Calculated properties

* Pb3SnSe4 in No. 166, (0001)-plane biaxial strain: -2%: r²SCAN cell parameter a 4.253 Å, lattice parameter c 43.42 Å, density ρ 7.734 g/cm³, average distance from each atom to its closest neighbor 3.040 Å, shortest Sn nearest-neighbour distance 3.002 Å, maximum distance from Sn to its first-shell neighbors 3.002 Å
* IBrCl2 in No. 2, pressure: 2 GPa: HSE06+D3 cell parameter a 5.307 Å, lattice parameter b 5.622 Å, lattice parameter c 8.346 Å, density ρ 3.969 g/cm³, average distance from each atom to its closest neighbor 2.460 Å, shortest Br nearest-neighbour distance 2.476 Å
* Rb2PdS2 in No. 71: r²SCAN cell parameter a 3.652 Å, lattice parameter b 7.366 Å, lattice parameter c 9.847 Å, density ρ 4.281 g/cm³, average distance from each atom to its closest neighbor 2.786 Å, avg. distance from S to its 2 NNs 2.390 Å
* Ba2MgS2I2 in No. 139: r²SCAN cell parameter a 5.012 Å, lattice parameter c 17.92 Å, density ρ 4.550 g/cm³, average distance from each atom to its closest neighbor 2.915 Å
* V2Ni2PtPd in No. 25, (100)-plane biaxial strain: -1%: r²SCAN cell parameter a 2.692 Å, lattice parameter b 3.551 Å, lattice parameter c 7.920 Å, density ρ 11.42 g/cm³, average distance from each atom to its closest neighbor 2.553 Å, shortest Pd nearest-neighbour distance 2.577 Å
* MgScNO in No. 123: r²SCAN cell parameter a 3.115 Å, lattice parameter c 4.370 Å, density ρ 3.886 g/cm³, average distance from each atom to its closest neighbor 2.185 Å, shortest O nearest-neighbour distance 2.185 Å, maximum distance from O to its first-shell neighbors 2.203 Å
* SnGeSTe in No. 8: r²SCAN cell parameter a 7.151 Å, lattice parameter b 4.128 Å, lattice parameter c 7.711 Å, density ρ 5.385 g/cm³, average distance from each atom to its closest neighbor 2.761 Å, avg. distance from Te to its 3 NNs 2.809 Å
* ZnTe: r²SCAN cell parameter a 6.113 Å, density ρ 5.612 g/cm³, average distance from each atom to its closest neighbor 2.647 Å, avg. distance from Zn to its 4 NNs 2.647 Å [measured: a = 6.104 Å (300 K), density 5.64 g/cm³ (300 K)]
* Al2BP3 in P3m1, at 4.5 GPa: r²SCAN cell parameter a 3.596 Å, lattice parameter c 9.034 Å, density ρ 2.588 g/cm³, average distance from each atom to its closest neighbor 2.146 Å, shortest P nearest-neighbour distance 1.955 Å, maximum distance from P to its first-shell neighbors 2.335 Å
* ilmenite-type LiTaO3: r²SCAN cell parameter a 5.213 Å, lattice parameter c 14.24 Å, density ρ 7.011 g/cm³, average distance from each atom to its closest neighbor 1.954 Å [measured: LiTaO3 (trigonal, R3c): density 7.454 g/cm³ (298 K, X-ray density)]
* LiO in P42/mnm, at 6 GPa: r²SCAN cell parameter a 4.432 Å, density ρ 2.218 g/cm³, average distance from each atom to its closest neighbor 1.689 Å, shortest O nearest-neighbour distance 1.508 Å, maximum distance from O to its first-shell neighbors 1.508 Å, change in cell volume -10.61 % [measured: LiO (P63/mmc) at ambient pressure: density 2.31 g/cm³]
* TiCu2Al in Fm-3m: GGA-PBEsol cell parameter a 5.957 Å, density ρ 6.344 g/cm³, average distance from each atom to its closest neighbor 2.580 Å [measured: a = 6.024 Å (diffraction)]
* CaPbHf2O6 in Imm2, +2% biaxial strain in the (100) plane: r²SCAN cell parameter a 5.700 Å, lattice parameter b 8.217 Å, lattice parameter c 5.864 Å, density ρ 8.468 g/cm³, average distance from each atom to its closest neighbor 2.177 Å, shortest Pb nearest-neighbour distance 2.583 Å
* CuF3 in No. 12, (001)-plane biaxial strain: -2.4%: r2SCAN+D3(BJ) cell parameter a 4.877 Å, lattice parameter b 8.436 Å, density ρ 4.305 g/cm³, average distance from each atom to its closest neighbor 1.884 Å, shortest Cu nearest-neighbour distance 1.884 Å, maximum distance from Cu to its first-shell neighbors 1.885 Å
* WMoAl10 in No. 149: r²SCAN cell parameter a 4.869 Å, lattice parameter c 8.837 Å, density ρ 5.030 g/cm³, average distance from each atom to its closest neighbor 2.737 Å
* MnCo4Ga3 in No. 166, (0001)-plane biaxial strain: -1.2%: r²SCAN cell parameter a 3.986 Å, lattice parameter c 19.95 Å, density ρ 9.070 g/cm³, average distance from each atom to its closest neighbor 2.429 Å, shortest Mn nearest-neighbour distance 2.457 Å, maximum distance from Mn to its first-shell neighbors 2.519 Å
* InTe in No. 225: r²SCAN cell parameter a 6.228 Å, density ρ 6.665 g/cm³, average distance from each atom to its closest neighbor 3.114 Å [measured: a = 6.177 Å (298 K); InTe (tetragonal, I4/mcm): density 6.29 g/cm³]
* SnO in No. 31, (001)-plane biaxial strain: +2%: r2SCAN+rVV10 cell parameter a 3.369 Å, lattice parameter b 5.872 Å, density ρ 5.824 g/cm³, average distance from each atom to its closest neighbor 2.118 Å, shortest O nearest-neighbour distance 2.118 Å, maximum distance from O to its first-shell neighbors 2.139 Å [measured: unstrained SnO (P4/nmm): density 6.3 g/cm³]
* Mo3WN4 in No. 187: r²SCAN cell parameter a 5.719 Å, lattice parameter c 2.857 Å, density ρ 10.83 g/cm³, average distance from each atom to its closest neighbor 2.159 Å, shortest W nearest-neighbour distance 2.166 Å, maximum distance from W to its first-shell neighbors 2.166 Å
* In2AlP2As in Cm, at 1.5 GPa: HSE cell parameter a 21.23 Å, lattice parameter b 4.092 Å, lattice parameter c 7.088 Å, density ρ 4.501 g/cm³, average distance from each atom to its closest neighbor 2.449 Å, shortest In nearest-neighbour distance 2.508 Å
* CdSnZn2Te4 in C2/m, +3% biaxial strain in the (010) plane: r²SCAN cell parameter a 14.49 Å, lattice parameter b 4.120 Å, lattice parameter c 7.479 Å, density ρ 6.590 g/cm³, average distance from each atom to its closest neighbor 2.929 Å, shortest Sn nearest-neighbour distance 3.133 Å
* dolomite CaMgC2O6 in R-3: r²SCAN cell parameter a 4.817 Å, lattice parameter c 15.90 Å, density ρ 2.875 g/cm³, average distance from each atom to its closest neighbor 1.478 Å, shortest O nearest-neighbour distance 1.290 Å, maximum distance from O to its first-shell neighbors 1.290 Å [measured: a = 4.806, c = 16.006 Å (dolomite), density 2.872 g/cm³ (dolomite, given as specific gravity)]
* Pb2SnSTe2 in No. 156, pressure: 6 GPa: r²SCAN cell parameter a 4.306 Å, lattice parameter c 10.48 Å, density ρ 8.095 g/cm³, average distance from each atom to its closest neighbor 2.995 Å, maximum distance from Pb to its first-shell neighbors 3.141 Å, change in cell volume -10.55 %
* MgB2C2 in No. 58: r²SCAN cell parameter a 4.617 Å, lattice parameter b 7.183 Å, lattice parameter c 2.766 Å, density ρ 2.533 g/cm³, average distance from each atom to its closest neighbor 1.720 Å, shortest Mg nearest-neighbour distance 2.320 Å